First-principles data

## tetragonal BaNi2GaSi (I4mm, #107)
MACE-MPA-0 (machine-learned potential) results
G_VRH: 16.43 GPa
modulus of elasticity (Hill average): 44.22 GPa
elastic tensor component C11: 101.3 GPa
elastic tensor component C12: 7.06 GPa
elastic tensor component C13: 40.05 GPa
elastic tensor component C33: 54.94 GPa

## tetragonal Pb2NbTiO6 (P4/mmm, #123), +2% [110] uniaxial strain
DFT (PBE) results
volume: 13.2 Å³ per atom

## wurtzite InP (P63mc)
DFT (PBEsol) results
elastic tensor component C13: 36.62 GPa
elastic tensor component C33: 130.2 GPa
elastic tensor component C44: 26.46 GPa
Poisson's ratio (Hill): 0.294
theoretical Vickers hardness (H_v, empirical model): 4.825 GPa
speed of sound (longitudinal, polycrystalline): 4.788 km/s
lab value: InP (F-43m): Poisson's ratio 0.292 (isotropic average of measured elastic constants), longitudinal speed of sound 5.16 km/s; InP (sphalerite, F-43m): Knoop hardness 535 kgf/mm² (H15 load)

## orthorhombic HfMoNi (Imma, #74), -1.5% equibiaxial strain in (001)
DFT (PBEsol) results
volume: 15.3 Å³ per atom

## PbSnI6, sheet, +4.8% biaxial strain in its plane
HSE06+D3(BJ) results
calculated energy gap: 1.91 eV

## cubic PbBF4I (F-43m, #216)
LAK results
formation energy from the elements: -2.46 eV atom⁻¹

## orthorhombic ordered Zr0.25Ti0.75O2 (C222, #21), -3% [001] uniaxial strain
DFT (PBEsol) results
energy relative to the unstrained structure: 5.120 meV per atom
uniaxial stress σ (positive in tension): -4.335 GPa

## tetragonal PtCu (P4mm, #99), -3% [100] uniaxial strain
DFT (PBEsol) results
mean density of states in a window of roughly ±0.2 eV centred on E_F: 0.752 states/eV per atom

## H2ZrTeO6 (R-3), at 16 GPa
DFT (PBE) results
remark: doubtful
harmonic mean of the directional hole effective masses: 1.089 m_0

## rhombohedral Ti8C5 (R-3m, #166), -0.5% equibiaxial strain in (11-20)
DFT (PBEsol) results
strain component in the direction normal to (11-20): 0.251 %

## alpha-magnesium hydride, at a pressure of 8 GPa
vdW-DF-C09 results
volume: 9.0 Å³ per atom
lab value: MgH2 (P42/mnm) at ambient pressure: volume 10.27 Å³/atom (diffraction)

## Ba3Al2Pb2 (Immm)
PET-MAD-S 1.6 (machine-learned potential) results
volume: 36.9 Å³ per atom